Simulation summary

At the HSE06@PBE level, AlAsInP (P3m1, no. 156) (-0.8% biaxial strain in the (0001) plane) shows a theoretical bandgap of 1.30 eV.
According to r²SCAN, Br$_{4}$GeMg$_{4}$ (P-43m, no. 215) has a theoretical bandgap of 1.14 eV.
According to WC, RhNiAl2 (P4/mmm) (+2.4% uniaxial strain along [001], other dimensions held) has a theoretical bandgap of 0.00 eV.
According to LDA, alpha-NaVO3 (C2/c) has a theoretical bandgap of 3.10 eV. Measurements on it find a band gap of 3.1 eV (powder, 295 K, diffuse reflectance).
According to PBE, AlFeLa$_{2}$O$_{6}$ (R-3, no. 148) has a theoretical bandgap of 0.24 eV.
At the HSE06 level, NaMgAs (P4/nmm) (-1.5% uniaxial strain along [100], other dimensions held) shows a theoretical bandgap of 1.79 eV.
According to SCAN, Ta3AlC2 (P63/mmc) (-2.25% uniaxial strain along [0001]) has a theoretical bandgap of 0.00 eV.
At the revPBE level, Zn2SSe (P-4m2) shows a theoretical bandgap of 1.60 eV.
According to r²SCAN, O$_{8}$TiZr$_{3}$ (Amm2, no. 38) has a theoretical bandgap of 3.11 eV.
At the PBE0 level, tetragonal perovskite O$_{3}$PbTi (+0.5% biaxial strain in the (001) plane) shows a theoretical bandgap of 3.93 eV.
According to PBEsol, GeSi$_{4}$ (R3m, no. 160) has a theoretical bandgap of 0.41 eV. As measured, Si0.8Ge0.2 (alloy, amorphous) has an optical gap of 1.62 eV (film, hydrogenated (a-Si1-xGex:H), glow discharge).
According to r²SCAN+rVV10, PdTe$_{2}$ (Pa-3, no. 205) has a theoretical bandgap of 0.00 eV. Experimentally, PdTe2 (C6, P-3m1) has a band gap of 0 eV (a metal, no gap).